Crystal  Symmetry  System  Functional  Remark  Result  experiment
chalcopyrite zinc germanium diphosphide  I4̄2d, No. 122  +1% biaxial strain in (110), no Poisson relaxation  SevenNet-0 (machine-learned potential)  -  energy relative to the unstrained cell 1.945 meV/atom; mean in-plane stress, positive in tension 1.483 GPa  -
Ni₂PtSc₃  P4/mmm, No. 123  -  PBEsol+DMFT  -  largest lasting moment of a d shell in the paramagnet 0.072 μB; largest instantaneous moment of a d shell 1.008 μB; mass enhancement of the quasiparticles 1.128  -
ordered Sn₀.₂₅Si₀.₂₅Ge₀.₅  Pmm2, No. 25  -  SCAN+rVV10  -  volume 24.6 Å³/atom  -
PdPt₂Y  P4/mmm, No. 123  -  r²SCAN  -  density of states within about 0.2 eV of the Fermi level 0.667 states/eV per atom; mean Fermi velocity 4.092 10⁵ m/s; Drude plasma energy (mean over directions) 4.983 eV; Drude plasma energy (in the basal plane) 5.198 eV; Drude plasma energy (along c) 4.522 eV; resistivity times mean free path, ρλ (mean over directions) 11.76 10⁻¹⁶ Ω m²  -
ordered Na₀.₅Li₀.₅NbO₃  R3, No. 146  -  GGA-PBEsol  -  mean electronic relative permittivity 4.234; long-wavelength refractive index (mean over directions) 2.058; birefringence (extraordinary less ordinary index) -0.421  -
Ba2SiO4  I4/mmm  -  SevenNet-l3i5 (machine-learned potential)  -  volume 14.5 Å³/atom  Ba2SiO4 (Pnma): volume 15.84 Å³/atom (diffraction)
Ge₈PbSi₃  P1, No. 1  -  PET-OMat-S (machine-learned potential)  -  shear modulus (Hill average) 39.80 GPa; Young's modulus (Hill average) 97.06 GPa; highest zone-centre vibration of the computed cell 373.4 cm⁻¹; energy of mixing from PbGe2 and SiGe2 in the Imm2 structure 24.81 meV/atom; Poisson's ratio (Hill average) 0.219; longitudinal speed of sound in a polycrystal 4.706 km/s  -
NbNiB4  Cmmm  -  TM  -  density of states within about 0.4 eV of the Fermi level 0.386 states/eV per atom  -
CsNO₃ (caesium nitrate)  Pmmn, No. 59  (100) in-plane biaxial strain of +1%  PET-MAD-S 1.6 (machine-learned potential)  -  energy relative to the unstrained cell 0.541 meV/atom; mean in-plane stress, positive in tension 0.481 GPa  -
RbYS2  R-3m  at 1 GPa  GGA-PBEsol  -  lowest optical phonon at the zone centre (negative if imaginary) 82.31 cm⁻¹; mean lattice thermal conductivity at 300 K 4.784 W/(m K); lattice thermal conductivity across the c axis at 300 K 5.344 W/(m K); lattice thermal conductivity along the c axis at 300 K 3.663 W/(m K); mean lattice thermal conductivity at 300 K with a single isotope of each element 4.837 W/(m K)  -
LaZnSi  P63/mmc  -  WC  -  density of states within about 0.2 eV of the Fermi level 0.755 states/eV per atom  -
Pt₃SeTe₅  R3, No. 146  -  rVV10  without LO-TO splitting  highest zone-center phonon frequency 162 cm-1  -
2H graphite (carbon)  -  +3.6% shear deformation between [112̄0] and [0001]  HSE03  -  calculated band gap 0.00 eV  unstrained C (graphite, P63/mmc): band gap 0.0 eV (0 K)
Cs₂H₅KOZr  I4mm, No. 107  -  r²SCAN  -  lowest optical phonon at the zone centre (negative if imaginary) 57.66 cm⁻¹  -
CuIn₂  Fm3̄m, No. 225  -  DFT-LDA  -  volume 19.5 Å³/atom  -
Al2Se5  C2/m  -  optB88-vdW  -  hole mass (harmonic mean over directions) 0.828 m_e  -